cubic FeF₃ (Pm3̄m), (001) plane strained biaxially by +1.6%, remaining dimensions unchanged by DFT-LDA → largest on-site spin moment 4.267 μB, strain energy per atom 3.351 meV per atom, mean in-plane normal stress in the tension-positive convention 3.084 GPa; vs expt.: unstrained FeF3 (Fd-3m): ordered moment 3.32 μB (for Fe, by neutron scattering)
V₂HgCdO₇ (Ima2) by r²SCAN → largest on-site spin moment 0.000 μB
V₂WNbO₈ (Imm2) by GGA-PBEsol (remark: doubtful) → largest on-site spin moment 1.671 μB
VNaRb₂O₄ (P2₁/m) by r²SCAN → largest on-site spin moment 0.000 μB
Sr7FeIr2O12 (R32) by r²SCAN → largest on-site spin moment 3.970 μB
MnLaAsO (P4/nmm), pressurized to 4 GPa by GGA-PBEsol → largest on-site spin moment 3.108 μB; vs expt.: MnLaAsO (tetragonal, P4/nmm) at ambient pressure: ordered moment 3.34 μB (powder, for Mn, 2 K, neutron diffraction)
Hf2TiVO8 (P2/m) by rSCAN → largest on-site spin moment 1.020 μB
GaFeO₂I₂, two-dimensional (2D) nanosheet by PBE+U → largest on-site spin moment 4.026 μB
LiMnRhO4 (Imma), -1% uniaxial strain along [100] by r²SCAN → largest on-site spin moment 2.883 μB
CoTa2O6 (P42/mnm), +0.75% uniaxial strain along [100] by GGA-PBEsol → largest on-site spin moment 2.549 μB, strain energy per atom 0.222 meV per atom, uniaxial stress σ (positive in tension) 0.952 GPa
FeLiBO₃ (Cc) by r²SCAN → largest on-site spin moment 3.630 μB
CuGaCr2Se6 (R3), +1% uniaxial strain along [0001], other dimensions held by HSEsol → largest on-site spin moment 3.083 μB
Cu2FeNiO4 (P2/c) by PBE+U → largest on-site spin moment 4.250 μB
MnAg₅AsO₆ (P3̄1c) by r²SCAN → largest on-site spin moment 4.440 μB
Cu6Ti2CrF18 (P-3m1) by PBE+U → largest on-site spin moment 2.960 μB
CaFeOS (Cmc21) by revTPSS → largest on-site spin moment 3.131 μB
α′-V₂NaO₅, pressurized to 12 GPa by GGA-PBEsol → largest on-site spin moment 0.000 μB
ReK₂Cl₃Br₃ (R3m) by GGA-PBE → largest on-site spin moment 2.346 μB
NiNa₃K₂O₄ (Pmn2₁) by r²SCAN → largest on-site spin moment 1.850 μB
Cs2SnCoO3 (Pnma) by r²SCAN → largest on-site spin moment 2.540 μB
BiFePbBaO₆ (F4̄3m) by rVV10+U → largest on-site spin moment 3.350 μB
Cu2As2O7 (C2/m) by PBE+U → largest on-site spin moment 0.742 μB
VNb₃Se₄Te₄ (P3m1) by GGA-PBEsol → largest on-site spin moment 0.751 μB
AlFeBi₂O₆ (R3) by GGA-PBE → largest on-site spin moment 3.722 μB